Sc2InGaO6 [R3] | DFT-LDA | theoretical lowest direct bandgap 3.609 eV
beta-cristobalite SiO2 [I-42d], +0.5% biaxial strain in the (001) plane | HSE06@PBE | theoretical lowest direct bandgap 7.513 eV [experiment: unstrained SiO2 (P42/mnm): optical gap 8.75 eV (single crystal, 290 K, optical absorption threshold)]